Calculated properties

Co2P (space group Fm-3m) by optB86b-vdW => bulk modulus 232 GPa
hexagonal B2NP (space group P-6m2) by DFT (LDA) => bulk modulus 97 GPa
cubic Li2InPb (space group Fm-3m) by DFT-PBE => bulk modulus 33 GPa
rhombohedral HfTaVC2 (space group R3m) by PET-OMat-S (machine-learned potential) => bulk modulus 217 GPa
tetragonal LuYAl2O6 (space group P4/mmm) by MACE-MPA-0 (machine-learned potential) => bulk modulus 197 GPa
trigonal CdHgSe2 (space group P3m1) by PW91 => bulk modulus 54 GPa
hexagonal Hf4InAlC2 (space group P-6m2) by PET-OMat-S (machine-learned potential) => bulk modulus 132 GPa
trigonal Cd5HgTe6 (space group P3m1) by PET-OMat-S (machine-learned potential) => bulk modulus 32 GPa
W6PtAg (space group Pm-3) by PET-OMat-S (machine-learned potential) => bulk modulus 258 GPa
orthorhombic RuTaO4 (space group Cmmm) by MACE-MPA-0 (machine-learned potential) => bulk modulus 200 GPa
cubic AuCu3 (space group Pm-3m), fixed AuAg3 cell by PET-OMat-S (machine-learned potential) => bulk modulus 35 GPa [lab value: unstrained AuCu3 (phase not stated): bulk modulus 151.8 GPa (300 K, cubic, from single-crystal elastic constants)]
GaInAsBi (space group Pmm2) by PET-OMat-S (machine-learned potential) => bulk modulus 40 GPa
monoclinic RuPdIr2Ge4 (space group Pm) by SevenNet-0 (machine-learned potential) (remark: doubtful: it relaxed to a cell whose proportions differ from the given one's by over 8%) => bulk modulus 132 GPa
NiCu2 (space group Fm-3m) by MACE-MPA-0 (machine-learned potential) => bulk modulus 98 GPa
hexagonal Co6TaGeSi (space group P-6) by MACE-MPA-0 (machine-learned potential) => bulk modulus 202 GPa
monoclinic HfTiMo2S8 (space group C2/m) by PET-MAD-S 1.6 (machine-learned potential) => bulk modulus 52 GPa
cubic ScNiP (space group F-43m) by DFT (r2SCAN) => bulk modulus 140 GPa
WC-type tantalum nitride by DFT-PBE => bulk modulus 340 GPa [lab value: bulk modulus 369 GPa (powder, synchrotron XRD in a diamond anvil cell to 41 GPa)]
hexagonal Li2ZnTiO4 (space group P-6m2) by PET-OMat-S (machine-learned potential) => bulk modulus 113 GPa
cubic K2AgGaF6 (space group Fm-3m) by PET-OMat-S+D3(BJ) (machine-learned potential) => bulk modulus 51 GPa
tetragonal tin dioxide (space group P42/nmc), fixed ZrO2 cell by AM05 => bulk modulus 209 GPa [lab value: unstrained SnO2 (P42/mnm): bulk modulus 203 GPa (polycrystal, 293 K, adiabatic)]
hexagonal NaLiS2 (space group P63/mmc) by SevenNet-l3i5+D3(BJ) (machine-learned potential) => bulk modulus 41 GPa
monoclinic Ga5AlN2P4 (space group Cm) by MACE-MPA-0 (machine-learned potential) => bulk modulus 77 GPa
cubic PbSi3C4 (space group P-43m) by GFN1-xTB (tight binding) => bulk modulus 180 GPa
cubic Ni3Zn (space group Pm-3m), fixed Ni3Si cell by DFT-PBEsol => bulk modulus 252 GPa
Heusler LiAg2Sn (space group Fm-3m) by DFT-PBE => bulk modulus 59 GPa
rhombohedral GaAl4As5 (space group R3m) by DFT-PBEsol => bulk modulus 72 GPa
rhombohedral scandium aluminate (space group R3m) by MACE-MPA-0 (machine-learned potential) => bulk modulus 193 GPa [lab value: ScAlO3 (GdFeO3-type perovskite, Pnma): bulk modulus 218 GPa (isothermal, from high-pressure compression)]
tetragonal SrAgSeBr (space group P4/nmm) by PET-MAD-S 1.6 (machine-learned potential) => bulk modulus 36 GPa
orthorhombic hafnium germanate (space group Cmmm) by SevenNet-l3i5 (machine-learned potential) => bulk modulus 210 GPa [lab value: HfGeO4 (I41/a): bulk modulus 242 GPa (high-pressure angle-dispersive powder X-ray diffraction)]
rocksalt titanium nitride by DFT-PBEsol => bulk modulus 300 GPa [lab value: bulk modulus 292 GPa]
rhombohedral Zr2Nb2CrC5 (space group R-3m) by PET-OMat-S (machine-learned potential) => bulk modulus 245 GPa